(110) cubic WRuGe₂ surface [Fm3̄m, no. 225], 8.6 Å thick film by GGA-PBEsol -> average DOS within approximately ±0.2 eV of the Fermi level 1.055 states/eV per atom
monoclinic ordered GaP₀.₂₅As₀.₇₅ [Pm, no. 6] by r²SCAN -> computed width of the largest electronic gap close to EF 1.262 eV, computed HOMO-LUMO gap 1.262 eV; vs expt.: GaP0.25As0.75 (alloy, F-43m): band gap 1.72 eV (film, photoluminescence)
rhombohedral Na₄AgCl₅ [R3̄m, no. 166] by TASK -> electron band mass 0.73 m0
cubic LaYPdCu [F4̄3m, no. 216] by GGA-PBEsol -> V/N 22 Å³/atom
hexagonal Rb₂NaP [P6₃/mmc, no. 194], neutral phosphorus vacancy (V(P)), 32 atoms/cell by r2SCAN+D4 -> net spin magnetic moment per cell 1 Bohr magnetons, largest single-site spin moment (m_max) 0.029 Bohr magnetons
tetragonal Ba₄CuZn [P4/mmm, no. 123] by PET-OMat-S (machine-learned potential) -> K0 14 GPa
(100) orthorhombic ordered Cd₀.₂Hg₀.₈Te surface [Imm2, no. 44], 9.2 Å thick film by r²SCAN -> E_vac − E_CBM 4.1 eV
Zn2OS [I-42d] by r2SCAN+rVV10 -> harmonic average of the effective mass of holes over crystal directions 0.550 m0
monoclinic Hf₂CuGe₂ [C2/m, no. 12] by LDA (remark: doubtful: it includes the strain energy of another functional's geometry) -> enthalpy of formation -0.6 eV per atom
rhombohedral BaZnCr₂O₈ [R3̄, no. 148], neutral zinc vacancy (V(Zn)), 48 atoms/cell by r2SCAN+rVV10 -> net spin magnetic moment per cell 2 Bohr magnetons, largest single-site spin moment (m_max) 0.110 Bohr magnetons
(0001) rhombohedral VMo₆ surface [R3̄m, no. 166], 12.6 Å thick film by r2SCAN+SOC -> work function Φ 4.0 eV
orthorhombic Cd₃STe₂ [Imm2, no. 44] by mTASK -> computed lowest direct bandgap 1.988 eV